First-principles data

## calcium samarium nickel boride (CaSm4Ni2B6) (R-3m, #166)
r2SCAN results
cell volume per atom: 16.1 Å³ per atom

## cesium copper oxide (Cs2CuO2) (Ibam, #72)
r2SCAN results
cell volume per atom: 23.2 Å³ per atom
experimental value: Cs2CuO2 (I4/mmm): volume = 23.03 Å³/atom (diffraction)

## calcium copper chromium oxide (CaCu3Cr4O12) (Im-3, #204)
r2SCAN results
cell volume per atom: 9.4 Å³ per atom

## KBaPtF7 (P1)
r2SCAN results
cell volume per atom: 16.8 Å³ per atom

## Rb2LiSb (Fm-3m), no spin
r2SCAN+rVV10 results
cell volume per atom: 39.1 Å³ per atom

## neodymium titanium antimonide (NdTi3Sb4) (Fmmm, #69)
PBE results
cell volume per atom: 22.5 Å³ per atom

## ZrSi (zirconium monosilicide) (Fm-3m, #225)
PBE results
cell volume per atom: 19.6 Å³ per atom
experimental value: ZrSi (Cmcm): volume = 17.49 Å³/atom (diffraction)

## MnFeF6 (C2/m)
r2SCAN+U results
cell volume per atom: 17.4 Å³ per atom

## rubidium sodium oxide (RbNaO) (P4/nmm, #129)
PBEsol results
cell volume per atom: 17.7 Å³ per atom

## Cs2S (caesium sulfide) (Fm-3m, #225)
r2SCAN+rVV10 results
cell volume per atom: 43.8 Å³ per atom
experimental value: Cs2S (Pnma): volume = 39.93 Å³/atom (diffraction)

## iridium silicide (IrSi2) (Fm-3m, #225)
PBE results
cell volume per atom: 15.6 Å³ per atom

## Mn2SiO5 (C2/c)
r2SCAN+U results
cell volume per atom: 10.4 Å³ per atom

## TaCCl4F4 (P1, #1)
r2SCAN+rVV10 results
cell volume per atom: 20.8 Å³ per atom

## Cs3YBr6 (P21/c)
r2SCAN+rVV10 results
cell volume per atom: 42.1 Å³ per atom

## Li3Sc3Ni2Sn3 intermetallic (I-4m2, #119)
r2SCAN results
cell volume per atom: 17.1 Å³ per atom

## HgTiO3 (mercury titanate) (R-3c, #167)
PBE results
cell volume per atom: 11.8 Å³ per atom